First-principles data

| Crystal | Symmetry | System | Functional | Result | experiment |
|---|---|---|---|---|---|
| Na2PdC2 | P-3m1 | - | SevenNet-0 (machine-learned potential) | atomic volume 18.4 Å³ per atom | - |
| InTeI | - | 2D sheet | GGA-PBE | a 7.847 angstrom; b lattice parameter 8.555 angstrom; average nearest-neighbour interatomic distance 2.783 angstrom; height difference Δz between the highest and lowest atoms 5.079 angstrom; min. Te–1NN distance 2.844 angstrom; maximum first-shell bond length around tellurium 2.895 angstrom | - |
| GeSi2O6 | C2 | +4.5% shear strain between [010] and [100] | GGA-PBEsol | softest optical mode frequency at q = 0 (negative if unstable) 115.0 cm⁻¹ | - |
| CsRbPtCl6 | F-43m | 4.5 GPa | GGA-PBE | a 9.642 angstrom; D_calc 4.639 g/cm3; average nearest-neighbour interatomic distance 2.573 angstrom; min. Cs–1NN distance 3.410 angstrom; maximum first-shell bond length around cesium 3.410 angstrom; change in cell volume -20.16 % | - |
| silver gallium sulfide (AgGaS2) | P-4m2 | - | HSE06+D3(BJ) | calculated band-gap energy 1.85 eV | AgGaS2 (phase not stated): band gap = 2.7 eV (single crystal, approximate) |
| KZnP | P6_3/mmc | biaxial ε∥ = +1%, (0001) plane | PET-OMat-S+D3(BJ) (machine-learned potential) | softest optical mode frequency at q = 0 (negative if unstable) 61.42 cm⁻¹ | - |
| rock-salt indium nitride | - | - | DFT-LDA | B0 189 GPa | bulk modulus = 170 GPa |
| AuAgSn8 | C222 | -0.75% biaxial strain in the (001) plane | GGA-PBEsol | a 6.457 angstrom; b lattice parameter 11.60 angstrom; unit cell dimension c 6.612 angstrom; D_calc 8.414 g/cm3; average nearest-neighbour interatomic distance 2.858 angstrom; min. Ag–1NN distance 2.861 angstrom | - |